DFT (PBEsol) predicts that SiSn (space group P-4m2) has a V/N of 26.7 A^3/atom. DFT (PBEsol) predicts that Sr2ThLi2Te5 (space group C2/m) has a V/N of 31.3 A^3/atom. r2SCAN+D3(BJ) gives Sn5SiP6 (space group Cm) a V/N of 25.5 A^3/atom. PET-OMat-S (machine-learned potential) gives Sn4S7Te (space group R3m) a V/N of 25.5 A^3/atom. MACE-MPA-0 (machine-learned potential) gives TmBi2O4Br (space group P4/mmm) (+1.5% biaxial strain in the (001) plane) a V/N of 17.8 A^3/atom. Experiment gives unstrained TmBi2O4Br (P4/mmm) a volume of 16.95 Å³/atom (diffraction). MACE-MPA-0 (machine-learned potential) predicts that ZrNi6Al (space group P4/mmm) (at 16 GPa) has a V/N of 11.4 A^3/atom. DFT (PBEsol) gives Ge2Si7C (space group R3m) a V/N of 18.5 A^3/atom. DFT (r2SCAN) predicts that AgIn5S4Se4 (space group P-42m) has a V/N of 27.6 A^3/atom. r2SCAN-L gives MgHfPd2 (space group Fm-3m) a V/N of 17.1 A^3/atom. r2SCAN+rVV10 predicts that Ni4NbV3 (space group I4/mmm) has a V/N of 12.1 A^3/atom. vdW-DF-C09 gives beta-GaS (+1.5% uniaxial strain along [0001]) a V/N of 21.7 A^3/atom. Measurements on unstrained GaS (P63/mmc) find a volume of 21.57 Å³/atom (diffraction). r2SCAN+rVV10 gives PtSiS3 (space group C2/m) a V/N of 20.9 A^3/atom. r2SCAN+SOC gives C15 TaCr2 (+0.75% biaxial strain in the (111) plane) a V/N of 13.7 A^3/atom. When unstrained TaCr2 (P63/mmc) is measured, the volume is 14.11 Å³/atom (diffraction). SCAN predicts that Nb2C (space group P42/mnm) has a V/N of 14.4 A^3/atom. r2SCAN+rVV10 predicts that Si5GeP8 (space group R-3m) has a V/N of 17.3 A^3/atom. r2SCAN0 gives KGaTe2 (space group I-42d) a V/N of 36.0 A^3/atom.